Computed values

* orthorhombic WMoSe$_{4}$ [#51], ε$_{biax}$ = +3% in the (100) plane: LDA (VWN) calculated E$_{g}$ 0.67 eV [expt.: Mo0.5W0.5Se2 (monolayer, P63/mmc): optical gap 1.57 eV (monolayer, 300 K, photoluminescence)]
* monoclinic InGaTe$_{2}$ [#12]: r²SCAN DOS within ~0.2 eV of E$_{F}$ 0.429 states/eV per atom
* rhombohedral GeSi$_{6}$C$_{6}$Sn [#160], uniaxially strained by +1% along [11$\bar{2}$0]: GGA-PBE volume 12.5 Å³ per atom
* monoclinic Si$_{2}$GeSn [#8], uniaxially strained by +1% along [100]: GGA-PBEsol volume 23.8 Å³ per atom